DFT results

Li2ZnO2 (Fdd2, #43)
functional: a learned potential, harmonic, on a structure that the potential relaxed and DFT didn't
wavenumber of the lowest-lying q = 0 optical phonon computed with an ML potential (negative for an unstable mode): 150 1/cm
maximum phonon frequency at Γ from a machine-learned interatomic potential (no NAC): 654 1/cm
lowest cell-doubling zone-boundary phonon frequency (MLIP, imaginary modes shown as negative): 98 1/cm
MLIP minimum phonon frequency ω_min (negative if imaginary, otherwise 0): 0 1/cm
MLIP maximum phonon frequency: 767 1/cm
average vibrational frequency calculated with a machine-learned force field: 391 1/cm

CoWF6 (R-3), element: W
functional: r²SCAN+U+V
mean r2SCAN linear-response U: 2.38 eV
mean extended Hubbard parameter V for metal–ligand pairs (r2SCAN, linear response): 0.32 eV

In2CrTe4 (I4/m, #87)
functional: DFT-r2SCAN
formation energy from the elements: -0.39 eV per atom

C14 ZrFe2
functional: DFT-r2SCAN
formation energy from the elements: -0.20 eV per atom
lab value: ZrFe2 (Fd-3m): formation enthalpy -75 kJ/mol (298.15 K, value recommended from a review of earlier thermodynamic measurements)

BaBe(PO4)F (Cc, #9)
functional: DD-r²SCANH with spin-orbit coupling
calculated energy band gap: 10.41 eV

Ag2AuIn4Pb2 (I4/mmm)
functional: DFT-r2SCAN
D_calc: 9.30 g/cm3
cohesion energy: 2.80 eV per atom
total DOS at the Fermi energy: 0.412 per eV per atom

NbSbO4 (Cc, #9)
functional: DFT-r2SCAN
formation energy from the elements: -2.30 eV per atom

V5MoGe2B (Amm2)
functional: DFT-r2SCAN
compression modulus: 200 GPa

Ti4Fe4H (I4/mmm)
functional: DFT-r2SCAN
net magnetization: 0.30 μ_B/atom

Na3PO4 (P-43m, #215)
functional: DFT-r2SCAN
formation energy from the elements: -2.29 eV per atom
lab value: Na3PO4 (P-421c): formation enthalpy -1917.4 kJ/mol (298 K)

Cs2EuMg2Te4 (Ibam, #72)
functional: DFT-PBE
D_calc: 4.10 g/cm3
decomposition energy (negative if stable): 5 meV atom⁻¹
cohesion energy: 2.91 eV per atom

Mg2Cu (Fddd)
functional: DFT-r2SCAN
net magnetization: 0.00 μ_B/atom

Na2Au3In (Pmna)
functional: DFT-r2SCAN
formation energy from the elements: -0.39 eV per atom

NaVF3 (R-3c)
functional: r²SCAN+U+rVV10 fit to orders, Monte Carlo
T_N from exchange constants fitted to spin-configuration energies: 26 K

Mg2SeS (R-3m, #166)
functional: HSEsol
net magnetization: 0.00 μ_B/atom

Tl2RuF6 (C2/m, #12)
functional: DFT-r2SCAN
atomic volume: 16.3 A^3/atom